We ran r²SCAN+rVV10 on Al2CTe (I-42d) and found that its V/N is 18.6 Å3/atom.
We ran DFT-r2SCAN on Y12Fe5C15 (P-62m) and found that its V/N is 15.0 Å3/atom.
When Sc2AgSi2 (P4/mbm) is calculated with r²SCAN+rVV10, the V/N is 17.6 Å3/atom.
When zircon-type YCrO4 is calculated with r²SCANh, the V/N is 13.1 Å3/atom. In experiments on it, the volume is 13.17 Å³/atom (diffraction).
We ran r²SCAN+rVV10 on BaAg6Ge2 (P4/mmm) and found that its V/N is 20.2 Å3/atom.
When LiOH·H2O (C2/m) is calculated with optB86b-vdW, the V/N is 7.6 Å3/atom. Experiment gives it a volume of 7.59 Å³/atom (diffraction).
We ran DFT-r2SCAN on Nd2NiSb4 (P-4m2) and found that its V/N is 26.5 Å3/atom.
When SmCoIn5 (P4/mmm) is calculated with DFT-r2SCAN, the V/N is 22.4 Å3/atom.
We ran DFT-HSE06 on AgCd2GaS4 (Cm) and found that its V/N is 23.7 Å3/atom. When AgCd2GaS4 (Pmn21) is measured, the volume is 23.30 Å³/atom (293 K, diffraction).
We ran r²SCAN+U on CuNi3O4 (Cmmm) and found that its V/N is 9.3 Å3/atom.
We ran DFT-r2SCAN on olivine NaYGeO4 and found that its V/N is 13.8 Å3/atom.
When D023 MnPd3 is calculated with DFT-r2SCAN, the V/N is 14.9 Å3/atom. Measurements on it find a volume of 14.83 Å³/atom (diffraction).